Simulation summary

sulphohalite (Na6(SO4)2ClF) was studied in r2SCAN, where its cell volume per atom equals 14 Å³ per atom. Measurements on it find a volume of 14.19 Å³/atom (diffraction). KRuO3 (space group #148) was studied in r2SCAN, where its cell volume per atom equals 15 Å³ per atom. Within PBE, In2ZrCl6 (space group Fm-3m) is found to have a cell volume per atom of 30 Å³ per atom. NaHgTl2 (space group #123) was studied in r2SCAN, where its cell volume per atom equals 27 Å³ per atom. arsenic trioxide (As2O3) (space group #9) was studied in r2SCAN+rVV10, where its cell volume per atom equals 16 Å³ per atom. Measurements on As2O3 (P21/c) find a volume of 15.74 Å³/atom (diffraction). Within HSEsol, indium oxychloride (InOCl) (space group #198) is found to have a cell volume per atom of 16 Å³ per atom. Within r2SCAN+rVV10, InTaS3I (space group #3) (no spin) is found to have a cell volume per atom of 28 Å³ per atom. Fe3PdF12 (space group #15) was studied in r2SCAN+U, where its cell volume per atom equals 13 Å³ per atom. CaMnAl (space group Imma) was studied in r2SCAN, where its cell volume per atom equals 21 Å³ per atom. Ba2(BO3)(NO3) (space group Pmmn) was studied in r2SCAN, where its cell volume per atom equals 13 Å³ per atom. TbOsB2 (space group #62) was studied in PBE, where its cell volume per atom equals 13 Å³ per atom. La2Co2GeSi (space group P4mm) was studied in r2SCAN, where its cell volume per atom equals 20 Å³ per atom.